Simulation summary

| Compound | Space group | Case | Theory | Remark | Result | experiment |
|---|---|---|---|---|---|---|
| YSc2Al2GaN6 | C2, #5 | - | r2SCAN | - | harmonic mean of the directional hole effective masses 0.472 m_e; energy relative to the composition-weighted average of YSc4GaN6 and YAl4GaN6 in their C2 forms 58.99 meV per atom | - |
| MoSeTe | Pnma | sheet, 2 layers | r2SCAN+D3(BJ) | - | theoretical bandgap energy 1.18 eV | - |
| zinc sulfide | Cm, #8 | In_{Zn} (site 3 of 6), 1 of 18 replaced | PBE | - | a-axis lattice constant 6.716 angstrom; unit-cell edge length b 3.879 angstrom; unit cell dimension c 19.21 angstrom; avg. dopant–NN distance (4 neighbors) 2.637 angstrom; relative variation of the volume per atom 2.514 % | - |
| BiSbSTe2 | R3m, #160 | two-dimensional crystal, 2-layer slab | HSE06 | - | theoretical minimum direct band gap 0.618 eV | - |
| SnGeO4 | Cmmm, #65 | V_{Sn} (q = 0), 24-atom supercell | PBEsol | doubtful | total spin moment per cell 3.969 Bohr magnetons; largest local spin magnetic moment μ_spin 0.465 Bohr magnetons | - |
| AuInSeTe | R3m, #160 | - | PBE | doubtful | D(E) averaged from about 0.2 eV below to about 0.2 eV above EF 0.234 states/eV per atom; Fermi velocity averaged over the Fermi surface 4.270 10⁵ m/s | - |
| WSTe | P-6m2, #187 | S_{Te} (q = 0), (0001) biaxial strain ε = -1.2%, 24-atom cell, relative to the pure elements | PBE+D3(BJ) | doubtful | formation energy E_f -1.69 eV | - |
| AuCu3-type YSn3 | Pm-3m, #221 | (111) face, film 13.4 angstroms in thickness | WC | doubtful | D(E) averaged from about 0.2 eV below to about 0.2 eV above EF 0.583 states/eV per atom | - |
| W3Mo2 | C2/m, #12 | (001) face, film 5.0 angstroms in thickness | r2SCAN | - | specific surface energy 3.57 J/m^2 | - |
| Li3AlGa2S6 | C2, #5 | two-dimensional crystal, 2-layer slab | r2SCAN+D3(BJ)-ATM | - | valence band maximum below the vacuum level 7.14 eV | - |
| WGeSi | I4mm, #107 | (110) face, film 4.6 angstroms in thickness | PBEsol | - | average distance from each atom to its closest neighbor 2.537 angstrom; slab thickness d between the centres of the outermost atoms 2.899 angstrom; shortest interatomic contact 2.489 angstrom | - |
| rutile germanium dioxide | - | V_{Ge} (q = 0), 24-atom supercell | PBE | - | average displacement of first-nearest-neighbor atoms away from the defect site 0.085 angstrom; largest displacement of a host atom 0.107 angstrom | - |
| AlGaP2 | P-4m2 | N substituting for P, 1 in 16 | MACE-MPA-0 (machine-learned potential) | - | substitution energy E_sub 0.16 eV | - |
| Cu3In2AlO6 | C2/m, #12 | V_{Cu} (q = 0) (4-fold site), 36-atom supercell | PBEsol | - | largest local spin magnetic moment μ_spin 0.140 Bohr magnetons | - |
| HfZrTi2O8 | P2 | - | PBE | - | static dielectric constant ε0 27.6 | - |
| AuAg | Pmmn, #59 | (010) face, film 8.1 angstroms in thickness | SevenNet-0 (machine-learned potential) | - | specific surface energy 0.86 J/m^2 | - |
| SrLa3Si8 | C222, #21 | - | MACE-MPA-0 (machine-learned potential) | - | average volume per atom 21.7 Å3/atom | - |
| Pt6SiGe3 | C2/m, #12 | - | PET-OMat-S (machine-learned potential) | - | average volume per atom 16.2 Å3/atom | - |
| InGaAl2O6 | Cm, #8 | In_{Al} (q = 0) (site 2 of 2), pure-element reservoirs, 30-atom supercell | MACE-MPA-0 (machine-learned potential) | doubtful: it relaxed to a cell whose proportions differ from the given one's by over 8% | formation energy E_f 3.96 eV | - |
| MgTaNbO6 | P-42_1m, #113 | (100) face, film 9.5 angstroms in thickness | PBEsol | - | specific surface energy 1.06 J/m^2 | - |
| Mo2NbReS8 | - | two-dimensional crystal | LDA | - | valence band maximum below the vacuum level 6.12 eV | - |
| BaCuP | P63/mmc | S substituting for P, 1 in 8 | PW91 | doubtful | D(E) averaged from about 0.4 eV below to about 0.4 eV above EF 0.251 states/eV per atom | - |
| Bi2Te2Se | R-3m, #166 | V_{Te} (q = 0), 35-atom supercell | PBE+D3(BJ) | - | theoretical maximum gap around the Fermi energy 0.393 eV; theoretical gap between the highest occupied and lowest unoccupied levels 0.393 eV | undoped Bi2Te2Se (kawazulite, rhombohedral tetradymite-type, R-3m): band gap = 0.3 eV (single crystal, 295 K, infrared reflectance with Kramers-Kronig analysis) |
| δ′-Ti2N | I41/amd | O substituting for N, 1 in 10 | revPBE | - | D(E) averaged from about 0.4 eV below to about 0.4 eV above EF 0.477 states/eV per atom | - |